crystal	symmetry	case	functional	remark	result	observed
rhombohedral MoSi<sub>62</sub>As	R3m	-	DFT-r2SCAN	the magnetic order is undecided	total magnetic moment per atom 0.02 μB/atom	-
NaCl-type cadmium(II) sulfide	-	-	r2SCAN+rVV10	-	formation enthalpy -0.75 eV per atom	CdS (P63mc): formation enthalpy = -144 kJ/mol (298 K)
Rb2LiVO4	F-43m	-	r2SCAN+U	-	computed band gap 4.27 eV	Rb2LiVO4 (orthorhombic Cmc21): band gap = 3.8 eV (powder, UV-vis-NIR diffuse reflectance)
monoclinic AlTlS<sub>2</sub>	C2/c	-	r2SCAN+rVV10	-	mean atomic volume 24.5 Å3/atom	-
Bi2Te2S	R-3m	-	HSE06+D3	-	mean atomic volume 29.5 Å3/atom	volume = 32.29 Å³/atom (diffraction)
monoclinic Hf<sub>2</sub>Y<sub>3</sub>N<sub>5</sub>	C2/m	-	DFT-r2SCAN	-	shear modulus μ 156 GPa; E 376 GPa	-
hexagonal W<sub>3</sub>Sc<sub>2</sub>N<sub>6</sub>	P6<sub>3</sub>/mcm	-	DFT-r2SCAN	-	total magnetic moment per atom 0.00 μB/atom	-
rhombohedral CaMnB<sub>2</sub>O<sub>6</sub>	R-3	-	r2SCAN+rVV10	-	D<sub>calc</sub> 3.56 g/cm³; signed distance to the hull of all other phases (positive above) 17 meV per atom; energy of cohesion 6.23 eV per atom	-
trigonal Cd<sub>2</sub>Ca<sub>4</sub>As<sub>2</sub>Te<sub>3</sub>	P-3m1	-	r2SCAN+rVV10	-	formation enthalpy -1.39 eV per atom	-
cubic GaRhTi<sub>6</sub>	Pm-3	neutral Ga vacancy, Ga-rich regime	DFT-r2SCAN	-	E<sub>f</sub> 4.10 eV	-
tetragonal Ni<sub>47</sub>Ta<sub>16</sub>	I4/mmm	spin-restricted	DFT-r2SCAN	-	formation enthalpy -0.32 eV per atom	-
monoclinic Na<sub>6</sub>TiO<sub>8</sub>	P2<sub>1</sub>/m	-	DFT-r2SCAN	the magnetic order is undecided	largest local moment 0.31 μ_B; saturation magnetic polarisation J<sub>s</sub> 0.11 T; energy gain of the FM state over the most stable alternative spin configuration 0.0 meV per magnetic atom	-
monoclinic Mo<sub>4</sub>Ti<sub>3</sub>Na<sub>3</sub>Si<sub>4</sub>N<sub>16</sub>	Pm	-	DFT-r2SCAN	-	total magnetic moment per atom 0.00 μB/atom	-
(10-12) hexagonal SnCuTi surface	P6<sub>3</sub>mc	slab: large	DFT-r2SCAN	-	H adsorption energy (r2SCAN) -0.79 eV	-
triclinic AlSrLi<sub>3</sub>O<sub>4</sub>	P-1	-	r2SCAN+rVV10	-	formation enthalpy -2.69 eV per atom	-
orthorhombic Hf<sub>2</sub>GaKO<sub>6</sub>	Cmcm	-	r2SCAN+rVV10	-	D<sub>calc</sub> 6.37 g/cm³; signed distance to the hull of all other phases (positive above) 107 meV per atom; energy of cohesion 6.49 eV per atom	-